{"formula": "calcite-type CdCO₃", "case": "V_O[0], 30-atom cell, from the pure elements", "xc": "PBEsol", "E_f [eV]": 4.3}
{"formula": "Cd₂TeSe", "sg": "P4̄m2", "xc": "PBEsol", "max. Γ phonon freq. (computed cell) [cm-1]": 172.6, "energy relative to the composition-weighted average of CdTe and CdSe in their F4̄3m forms [meV/atom]": 14.27}
{"formula": "SnSe2O6", "sg": "P21/c", "case": "N substituting for O (site 2 of 3), 8.33% N", "xc": "PBEsol", "calculated widest band gap in the vicinity of the Fermi level [eV]": 2.037, "calculated gap between the highest occupied and lowest unoccupied levels [eV]": 0.705}
{"formula": "B20 PtAl", "sg": "P213", "xc": "PET-OMat-S (machine-learned potential)", "E_f [eV atom⁻¹]": -1.1, "measured": "formation enthalpy = -47.95 kcal/mol, or -1.04 eV/atom (298 K)"}
{"formula": "InScN₂", "sg": "P4/mmm", "xc": "revPBE", "remark": "doubtful: it includes the strain energy of another functional's geometry", "E_f [eV atom⁻¹]": -0.8}
{"formula": "berndtite (SnS₂)", "sg": "P3̄m1", "case": "2D sheet, 4 layers", "xc": "PBEsol+D3(BJ)", "VBM depth below vacuum [eV]": 6.4, "measured": "SnS2 (P-3m1): ionisation energy = 6.44 eV (single crystal, 300 K, slight surface contamination, possible band bending, XPS)"}
{"formula": "(112̄0) Al₂SrSi₂ surface", "sg": "P3̄m1", "case": "8.4 Å film", "xc": "PBE", "specific surface energy [J/m2]": 0.8}
{"formula": "(100) MoGeSi surface", "sg": "I4mm", "case": "4.9 Å film", "xc": "PBEsol", "work function φ [eV]": 4.9}
{"formula": "Hg₈SeS₃Te₄", "sg": "P3m1", "xc": "Stillinger-Weber (force field)", "elastic stiffness coefficient c44 [GPa]": 15.76, "max. Γ phonon freq. (computed cell) [cm-1]": 324.9, "energy relative to the composition-weighted average of Hg₂SeTe and Hg₂STe in their P3m1 forms [meV/atom]": 0.017}
{"formula": "InGaSbAs", "sg": "R3m", "case": "(11-20) surface, 10.8 Å film", "xc": "LDA", "VBM depth below vacuum [eV]": 4.9}
{"formula": "ScYN₂", "case": "(110)-oriented film, about 10 Å thick ({100} on the underlying cubic axes)", "xc": "PBEsol", "VBM depth below vacuum [eV]": 3.2}
{"formula": "(101) Bi₂O₂Se surface", "sg": "I4/mmm", "case": "11.1 Å film", "xc": "PBE", "EA [eV]": 3.1}
{"formula": "MoWTa", "sg": "I4mm", "xc": "PBEsol", "E_f [eV atom⁻¹]": -0.1}
{"formula": "Ni₂SrAs₂", "sg": "I4/mmm", "case": "P_As, under +3% of biaxial strain in the (001) plane (on the ordered crystal's own axes), 10% P", "xc": "PBE", "electronic density of states near the Fermi level (within about 0.4 eV) [states/eV per atom]": 0.580}
{"formula": "(010) SnBa₂ surface", "sg": "Pnma", "case": "5.5 Å film", "xc": "MACE-MPA-0 (machine-learned potential)", "specific surface energy [J/m2]": 0.3}
{"formula": "(112̄0) GaBP₂ surface", "sg": "R3m", "case": "7.0 Å film", "xc": "optB88-vdW", "EA [eV]": 4.6}
{"formula": "SnSi₃", "sg": "Fmm2", "xc": "PBEsol", "remark": "doubtful: it includes the strain energy of another functional's geometry", "E_f [eV atom⁻¹]": 0.2}
{"formula": "Sb2Se3", "sg": "Pnma", "xc": "PBE+D3(BJ)", "lattice constant a [Å]": 11.68, "unit-cell edge length b [Å]": 3.988, "lattice constant c [Å]": 11.34, "measured": "a = 11.788, b = 3.979, c = 11.635 Å (300 K, powder XRD, on the paper's own axes)"}
{"formula": "(110) zinc blende InSb surface", "sg": "F4̄3m", "case": "7.0 Å film", "xc": "PBE", "avg. NN distance rNN [Å]": 2.869, "film thickness t from the outermost nuclear positions [Å]": 5.234, "shortest interatomic distance d_min [Å]": 2.856}
{"formula": "TaNbO5", "sg": "Pmn21", "xc": "HSE06@PBE", "calculated smallest direct gap [eV]": 4.694}
{"formula": "In₆Se₃Te₂S", "sg": "Cm", "case": "2D sheet, 1 layer", "xc": "HSE06@PBE", "calculated band gap Eg [eV]": 2.2}
{"formula": "MoAlSi", "sg": "P3212", "case": "(0001) surface, 11.0 Å film", "xc": "PBEsol", "electronic density of states near the Fermi level (within about 0.2 eV) [states/eV per atom]": 0.645}
{"formula": "AlSc₂", "sg": "P6₃/mmc", "xc": "PBEsol", "mean atomic volume [Å^3/atom]": 21}
{"formula": "Li2CN2", "sg": "I4/mmm", "case": "(100) surface, 7.4 Å film", "xc": "PBE0@PBE", "EA [eV]": 0.9}
{"formula": "(001) GeO₂ surface", "sg": "P4₃2₁2", "case": "9.1 Å film", "xc": "PBE", "calculated smallest direct gap [eV]": 1.935, "measured": "bulk GeO2 (rutile, P42/mnm): band gap = 4.6 eV (single crystal, spectroscopic ellipsometry)"}
{"formula": "SnGe₆Si", "sg": "P3m1", "case": "Ga_Sn, 1 in 4", "xc": "PBE", "remark": "doubtful", "electronic density of states near the Fermi level (within about 0.4 eV) [states/eV per atom]": 0.085}
{"formula": "BaLaAl2Si2", "sg": "P6/mmm", "case": "neutral Si vacancy, 36-atom cell, from the pure elements", "xc": "PBEsol", "E_f [eV]": 0.5}
{"formula": "(110) B3 AlP surface", "case": "5.8 Å film", "xc": "PBE", "VBM depth below vacuum [eV]": 5.6}
{"formula": "MoSe₂", "case": "2D sheet", "xc": "HSE06", "EA [eV]": 3.8}
{"formula": "Nb₂W₂C₃", "sg": "I4/mmm", "case": "Oᵢ[0], 35-atom cell", "xc": "PBEsol", "maximum displacement of a host atom from its unrelaxed position [Å]": 0.162}
{"formula": "In₂PSb", "sg": "R3m", "case": "V_Sb[0] (site 1 of 2), 32-atom cell, from the pure elements", "xc": "PBEsol+D3", "remark": "doubtful: it includes the strain energy of another functional's geometry", "E_f [eV]": 1.7}
{"formula": "(001) NiPd₂RuGe₂ surface", "sg": "P4̄m2", "case": "12.8 Å film", "xc": "r2SCAN", "calculated band gap Eg [eV]": 0.0}